According to rev-vdW-DF2, Ge$_{2}$Sn$_{2}$S$_{3}$Se (space group R3m, No. 160) ([1-100]–[0001] shear strain: +3.38%) has an energy relative to the unstrained cell of 2.340 meV/atom and a shear stress of 0.948 GPa. At the r2SCAN+D4 level, Mg$_{2}$Zn$_{3}$S$_{3}$Se$_{2}$ (space group Cm, No. 8) shows a volume of 21.8 Å³/atom. According to AM05, Ru$_{2}$Al$_{3}$ (space group P-3m1, No. 164) (remark: without LO-TO splitting) has a highest zone-center phonon frequency of 376 cm-1. According to PBEsol, Be$_{2}$SSe (space group I-42d, No. 122) has a hole mass (harmonic mean over directions) of 0.535 m_e, a shear modulus (Hill average) of 58.85 GPa, a Young's modulus (Hill average) of 144.4 GPa, an elastic constant C11 of 144.0 GPa and an elastic constant C12 of 59.73 GPa. According to WC, NbGa (space group Cmmm, No. 65) (remark: without LO-TO splitting) has a highest zone-center phonon frequency of 261 cm-1. According to PBEsol, gallium nitride (space group R3m, No. 160) (under 5 GPa) (remark: without LO-TO splitting) has a highest zone-center phonon frequency of 724 cm-1. In experiments on GaN (F-43m) at ambient pressure, the highest zone-centre phonon is 552 cm⁻¹. According to HSE06, SnHgS$_{2}$ (space group P3m1, No. 156) (remark: doubtful: it relaxed to a cell whose proportions differ from the given one's by over 8%; without LO-TO splitting) has a highest zone-center phonon frequency of 359 cm-1. At the HSE06 level, SrCd$_{2}$Bi$_{2}$ (space group P-3m1, No. 164) shows a volume of 32.8 Å³/atom. At the r2SCAN level, ZrTi$_{2}$Ni$_{3}$Si$_{3}$ (space group P3m1, No. 156) (remark: without LO-TO splitting) shows a highest zone-center phonon frequency of 359 cm-1. According to r2SCAN, Rb2NbF4 (space group I4/mmm) (remark: without LO-TO splitting) has a highest zone-center phonon frequency of 498 cm-1. According to r2SCAN, quicklime (+1% (110) biaxial strain) has a density of 3.300 g/cm³, a mean distance to the nearest neighbour of 2.410 Å, a shortest distance from O to its first shell of neighbours of 2.410 Å, a longest distance from O to its first shell of neighbours of 2.429 Å and a strain normal to the (110) plane of -0.544 %. In the lab, unstrained CaO (lime, periclase group, Fm-3m) shows a density of 3.345 g/cm³. According to PBEsol, SbGa$_{3}$P$_{2}$As$_{2}$ (space group P3m1, No. 156) (under 4 GPa) has a density of states within about 0.2 eV of the Fermi level of 0.302 states/eV per atom. According to AM05, Au$_{2}$HgGeTe$_{4}$ (space group I-42m, No. 121) (-0.5% strain applied along the [100] axis) has a density of states within about 0.2 eV of the Fermi level of 0.150 states/eV per atom. At the rev-vdW-DF2 level, V$_{3}$Cu$_{2}$ (space group I4/mmm, No. 139) shows a density of states within about 0.4 eV of the Fermi level of 0.789 states/eV per atom. According to MACE-MPA-0 (machine-learned potential), Ca$_{2}$SnSe$_{2}$S (space group Imm2, No. 44) has a bulk modulus of 49 GPa. According to r2SCAN, BeMgSn$_{2}$As$_{4}$ (space group I-42m, No. 121) (remark: without LO-TO splitting) has a highest zone-center phonon frequency of 485 cm-1.